Calculated properties

DFT-PBEsol predicts that YSeF [P63/mmc] has a lowest q = 0 optical phonon frequency ν_opt (minus sign if imaginary) of 101.6 cm⁻¹, a mean phonon thermal conductivity κph at a temperature of 300 K of 5.196 W/(m·K), a lattice contribution to the thermal conductivity normal to the c axis at 300 K of 5.064 W/(m·K), a lattice thermal conductivity in the c direction at 300 K of 5.460 W/(m·K) and an average κL at 300 K (isotopically pure) of 5.321 W/(m·K).

DFT-PBEsol gives MoCo5 [Cmmm] (on the lattice of MoPd5) (remark: doubtful) a lowest q = 0 optical phonon frequency ν_opt (minus sign if imaginary) of -81.39 cm⁻¹.

DFT-PBEsol gives Pd₂PtHf [I4/mmm] a lowest q = 0 optical phonon frequency ν_opt (minus sign if imaginary) of 118.6 cm⁻¹, a ρab (phonon-limited, 300 K) of 14.36 uOhm cm, a phonon-limited resistivity along the c axis at 300 K of 8.360 uOhm cm, an electron-phonon coupling constant λ of 0.166 and an electron MFP at 300 K of 16.00 nm.

hybrid DFT (HSE06) gives PbCdTeO₆ [P312] a lowest q = 0 optical phonon frequency ν_opt (minus sign if imaginary) of 79.11 cm⁻¹.

r²SCAN+D3(BJ)-ATM predicts that BaCF [C2/m] has a lowest q = 0 optical phonon frequency ν_opt (minus sign if imaginary) of 57.13 cm⁻¹, a mean high-frequency relative permittivity of 2.801 and a mean long-wavelength refractive index of 1.673.

DFT-PBEsol predicts that In₂Ni₃Se₂ shandite (at p = 16 GPa) has a lowest q = 0 optical phonon frequency ν_opt (minus sign if imaginary) of 98.31 cm⁻¹.

DFT-PBEsol gives Zn₂Pb₂SeSTe₂ [Pm] (lattice fixed to that of Pb₂Sn₂SeSTe₂) (remark: doubtful: a control may not isolate what it is meant to, or may not be quite as described) a lowest q = 0 optical phonon frequency ν_opt (minus sign if imaginary) of 19.70 cm⁻¹.

HSE06+D3 predicts that CdPb₂I₆ [P3̄1m] (-0.75% isotropic strain within the (0001) plane) has a lowest q = 0 optical phonon frequency ν_opt (minus sign if imaginary) of 16.04 cm⁻¹.

DFT-PBEsol predicts that NaBiS2 [R-3m] has a lowest q = 0 optical phonon frequency ν_opt (minus sign if imaginary) of 92.14 cm⁻¹.

PET-OMat-S (machine-learned potential) predicts that Cu₂HfTi₃ [P4/mmm] has a lowest q = 0 optical phonon frequency ν_opt (minus sign if imaginary) of 81.59 cm⁻¹.

Stillinger-Weber (force field) predicts that ZnHg₃S₂Te₂ [Pmm2] (+2.4% isotropic strain within the (001) plane) has a lowest q = 0 optical phonon frequency ν_opt (minus sign if imaginary) of 41.61 cm⁻¹.

MACE-MPA-0 (machine-learned potential) gives Mo₃NbHf [R3m] a lowest q = 0 optical phonon frequency ν_opt (minus sign if imaginary) of 152.7 cm⁻¹.

DFT-PBEsol predicts that Al₄MoTi₃ [C2/m] has a lowest q = 0 optical phonon frequency ν_opt (minus sign if imaginary) of 128.3 cm⁻¹, an electron-phonon coupling constant λ of 0.409 and an electron MFP at 300 K of 5.047 nm.

HISS predicts that CuPt₂Co [Pmmm] has a lowest q = 0 optical phonon frequency ν_opt (minus sign if imaginary) of 82.50 cm⁻¹.

DFT-PBEsol gives AlGa₂In₂As₅ [I4̄m2] (+1.6% isotropic strain within the (001) plane) a lowest q = 0 optical phonon frequency ν_opt (minus sign if imaginary) of 46.74 cm⁻¹.

PET-OMat-S+D3(BJ) (machine-learned potential) gives ZrHfS₃Se [Pm] (uniaxial strain ε = +1% along [001]) a lowest q = 0 optical phonon frequency ν_opt (minus sign if imaginary) of 64.15 cm⁻¹.

DFT-PBEsol gives Sr2HfS4 [Pbam] a lowest q = 0 optical phonon frequency ν_opt (minus sign if imaginary) of 21.98 cm⁻¹, a mean high-frequency relative permittivity of 6.267, a mean phonon thermal conductivity κph at a temperature of 300 K of 2.449 W/(m·K), an average κL at 300 K (isotopically pure) of 2.456 W/(m·K) and a mean long-wavelength refractive index of 2.503.

DFT-PBEsol gives ZnAg₂GeTe₄ [I4̄2m] a lowest q = 0 optical phonon frequency ν_opt (minus sign if imaginary) of 33.58 cm⁻¹.

DFT (r2SCAN) predicts that MgSnSSe [P4̄m2] has a lowest q = 0 optical phonon frequency ν_opt (minus sign if imaginary) of -77.06 cm⁻¹.

PET-OMat-S (machine-learned potential) gives Nb3TiC2Ge2 [P3m1] a lowest q = 0 optical phonon frequency ν_opt (minus sign if imaginary) of 96.21 cm⁻¹.

PET-OMat-S (machine-learned potential) predicts that Au₂Nb₃ [I4/mmm] (uniaxial strain ε = -1.5% along [100]) has a lowest q = 0 optical phonon frequency ν_opt (minus sign if imaginary) of 82.34 cm⁻¹.

rVV10 gives SbSeCl [C2/m] a lowest q = 0 optical phonon frequency ν_opt (minus sign if imaginary) of 46.72 cm⁻¹.

DFT-PBEsol gives Al₃N₂P [Imm2] (-0.8% isotropic strain within the (001) plane) a lowest q = 0 optical phonon frequency ν_opt (minus sign if imaginary) of 174.7 cm⁻¹.

DFT-PBEsol predicts that W₂MoN₆ [C222] (at p = 1.5 GPa) has a lowest q = 0 optical phonon frequency ν_opt (minus sign if imaginary) of -25.73 cm⁻¹.

DFT (LDA) gives beta-arsenic telluride (-0.8% isotropic strain within the (0001) plane) a lowest q = 0 optical phonon frequency ν_opt (minus sign if imaginary) of 60.26 cm⁻¹.

r²SCAN+D3(BJ)-ATM gives γ-germanium nitride a lowest q = 0 optical phonon frequency ν_opt (minus sign if imaginary) of 156.3 cm⁻¹, a mean high-frequency relative permittivity of 6.266, a mean long-wavelength refractive index of 2.503 and a ne − no of 0.000. In the lab, it shows a refractive index of 2.4 (Brillouin scattering combined with laser ultrasonics).

DFT (r2SCAN) gives CsSrCO3F [P-6m2] (-0.75% biaxial strain in the (11-20) plane) a lowest q = 0 optical phonon frequency ν_opt (minus sign if imaginary) of 91.20 cm⁻¹, a mean high-frequency relative permittivity of 2.457 and a mean long-wavelength refractive index of 1.567.

hybrid DFT (HSE06) gives CoZn₂MnSe₄ [P4̄2m] (+1.5% [001] uniaxial strain, lateral dimensions fixed) a lowest q = 0 optical phonon frequency ν_opt (minus sign if imaginary) of 65.13 cm⁻¹.

rVV10 gives bismuthinite (bismuth sulfide) [Pnma] (uniaxial strain ε = -2.4% along [001]) a lowest q = 0 optical phonon frequency ν_opt (minus sign if imaginary) of 15.03 cm⁻¹.

B3LYP predicts that Ga₃AlSe₆ [P1] has a lowest q = 0 optical phonon frequency ν_opt (minus sign if imaginary) of 53.63 cm⁻¹.

DFT (r2SCAN) gives AuCaSrSb [F4̄3m] (uniaxial strain ε = +1.5% along [100]) a lowest q = 0 optical phonon frequency ν_opt (minus sign if imaginary) of 38.74 cm⁻¹.

hybrid DFT (HSE06) predicts that KCdSbCl6 [P312] (-3% biaxial strain in the (0001) plane, other dimensions held) has a lowest q = 0 optical phonon frequency ν_opt (minus sign if imaginary) of 27.20 cm⁻¹.